Computed values

compound  space group  system  method  remark  ionization potential (IP) [eV]  observed
MoS2  -  atomically thin sheet  WC  -  5.98  -
Hf4ZrS10  -  atomically thin sheet  GGA-PBEsol  -  6.31  -
B2NP (11-20) surface  R3m, no. 160  7.2 Å thick layer  GGA-PBEsol  -  5.03  -
3C-SiC (110) surface  F-43m, no. 216  H-terminated 15.4 Å slab  r²SCAN  -  5.24  -
BaSrCuO2Br (11-20) surface  R3m, no. 160  4.1 Å thick layer  DFT-LDA  -  3.32  -
WSSe  R3m, no. 160  atomically thin sheet, 3-layer slab  PBE+D3(BJ)  doubtful  5.60  -
theta-Al2O3 (100) surface  -  17.4 Å thick layer  TPSS  -  6.85  -
Cd3SeTe2 (100) surface  I-4m2, no. 119  6.8 Å thick layer  GGA-PBEsol  -  5.29  -
InAlS3 (10-10) surface  P63/mmc, no. 194  10.2 Å thick layer  GGA-PBEsol  -  5.65  -
YSc2In2N5 (110) surface  I4mm, no. 107  9.4 Å thick layer  revTPSS  -  3.79  -
rock-salt ZnO (001) surface  Fm-3m, no. 225  8.5 Å thick layer  GGA-PBEsol  -  5.20  ZnO (P63mc): ionisation energy = 7.82 eV (photoemission threshold)
ScSbSeTe2  -  atomically thin sheet  WC  doubtful  5.82  -
wurtzite HgS (11-20) surface  -  10.4 Å thick layer  GGA-PBE  doubtful: the cells may differ in a second way, such as a distortion that only some of them made, so their differences needn't come from the stated change  5.37  HgS (phase not stated): ionisation energy = 5.9 eV (photoelectric threshold)
GaS  R-3m, no. 166  atomically thin sheet, 2-layer slab  r2SCAN+D4  -  6.15  GaS (P63/mmc): ionisation energy = 6.5 eV
ZrS2  P63mc, no. 186  atomically thin sheet, 3-layer slab  PBE+D3(BJ)  doubtful  6.30  ZrS2 (P-3m1): ionisation energy = 6.9 eV (single crystal, (001) face, photoemission threshold)
HfO2 (001) surface  Pbca, no. 61  15.3 Å thick layer  GGA-PBE  -  7.22  -
alpha-cristobalite SiO2 (001) surface  -  5.3 Å thick layer  rev-vdW-DF2  -  7.97  SiO2 (amorphous): ionisation energy = 9.4 eV
cubic BP (110) surface  -  6.4 Å thick layer  GGA-PBEsol  -  5.78  -
InGaAlP3 (11-20) surface  P3m1, no. 156  7.9 Å thick layer  GGA-PBEsol  -  5.46  -
Sn3GeSe4  Cm  sheet, 2 layers  HSE  doubtful  3.90  -
InGaSe2  R3m, no. 160  atomically thin sheet, 1 layer thick  r2SCAN+D3(BJ)  doubtful  6.05  -
HfZrO3Te  -  neutral O vacancy (site 3 of 3) in a sheet, 24-atom cell  HSE06@PBE  doubtful  4.82  -
MgS2  R-3m  (11-20) surface, 9.8 Å film  rVV10  -  5.11  -
Sc2O3  R-3  (11-20) surface, 10.7 Å film  GGA-PBEsol  -  6.49  -
w-BN (10-10) surface  -  11.0 Å thick layer  MS2  -  6.55  -
BaMg2Sb2 (10-11) surface  P-3m1, no. 164  11.2 Å thick layer  GGA-PBE  -  4.61  -
SnPbS2  P4/mmm  (110) surface, 14.6 Å film  r²SCAN  -  3.56  -
VSn4S10  C2/m  sheet, 2 layers  PBE+D3(BJ)  doubtful: the cells may differ in a second way, such as a distortion that only some of them made, so their differences needn't come from the stated change  5.95  -
MgO  -  (110) film, about 10 Å thick, with Zn for the outermost Mg  RPBE  -  5.47  -
In3NPAs (11-20) surface  P3m1, no. 156  6.0 Å thick layer  r²SCAN  -  5.14  -
Ga4SeS3  -  sheet  PBE+D4  doubtful  6.04  -
BiSb7Te12  R3m  sheet, 2 layers  PBE+D3(BJ)  -  4.66  -